Simulation summary

According to DFT-LDA, AgScO2 (P63/mmc) (on the lattice of AgGaO2) has an average electron effective mass of 0.56 m0.

According to PBE+D3, c-boron arsenide (under biaxial strain of +2.4% in the (001) plane, other dimensions fixed) has an average electron effective mass of 0.31 m0.

According to DFT (PBE), CuAu-ordered In0.5Ga0.5P (P-4m2) (under biaxial strain of +2% in the (001) plane, other dimensions fixed) has an average electron effective mass of 0.07 m0. Measurements on In0.5Ga0.5P (alloy, F-43m) find an electron mass of 0.092 m_e (film, optically detected cyclotron resonance).

At the TASK level, antifluorite Na2Se (Fm-3m) (at 3 GPa) shows an average electron effective mass of 0.33 m0.

According to DFT (PBEsol), NaPCO (R3m) has an average electron effective mass of 1.48 m0.

At the DFT (PBEsol) level, BN (F-43m) (-3% biaxial strain in the (110) plane, other dimensions held) shows an average electron effective mass of 0.38 m0.

According to optB88-vdW, HgF2 (Fm-3m) has an average electron effective mass of 0.27 m0.

According to WC, gamma-magnesium orthosilicate (under uniaxial strain of +0.8% in the [001] direction) has an average electron effective mass of 0.38 m0.

At the DFT (PBE) level, lithium arsenide (Fm-3m) (in the Li3Sb lattice) shows an average electron effective mass of 0.39 m0.

According to DFT (PBE), HfSiC2 (P3m1) (uniaxial strain ∥ [1-100]: +3%, transverse dimensions constant) has an average electron effective mass of 0.37 m0.

According to rSCAN, hexagonal yttrium oxide (P-3m1) has an average electron effective mass of 0.79 m0.

According to PBE+D3(BJ), Sr2ZnN2 (I4/mmm) has an average electron effective mass of 0.34 m0.

According to DFT (PBE), CaCN2 (R-3m) (at 4 GPa) has an average electron effective mass of 0.61 m0.

At the DFT-LDA level, GaAl2P2As (I-4m2) (remark: doubtful) shows an average electron effective mass of 0.33 m0.

At the DFT-LDA level, rock-salt sodium iodide shows an average electron effective mass of 0.25 m0.

At the GFN1-xTB (tight binding) level, 3C-silicon carbide shows an average electron effective mass of 0.43 m0. Measurements on it find an electron mass of 0.31 m_e (zincblende).